Calculations on full-Heusler Co2FeAl with PBEsol yield a net magnetic moment of 1.2 μB per atom. Experimentally, it has a saturation moment per atom of 1.23 μB (L2_1). Calculations on AuVF4 (space group Pmmn) with r2SCAN yield a net magnetic moment of 0.0 μB per atom. Calculations on Mn3Co6In2Sb (space group No. 164) with PBE yield a net magnetic moment of 1.2 μB per atom. Calculations on Fe4CoPtNi2 (space group P4/mmm) with PBEsol yield a net magnetic moment of 1.7 μB per atom. With rev-vdW-DF2, we obtain for FeCl2 (space group C2/m) (on the lattice of CuCl2) a net magnetic moment of 1.3 μB per atom. Experiment gives unstrained FeCl2 (R-3m) a saturation moment per atom of 1.467 μB (single crystal, in a saturating field, 4.2 K, saturation magnetisation above the metamagnetic transition). With LDA, we obtain for MnFePt2Ni4 (space group No. 47) a net magnetic moment of 1.1 μB per atom. With r2SCAN, we obtain for RbFe3F10 (space group No. 121) a net magnetic moment of 0.0 μB per atom. Calculations on PdCrO2 (space group No. 12) ((001) biaxial strain, ε = +1.5%) with PBE yield a net magnetic moment of 0.0 μB per atom.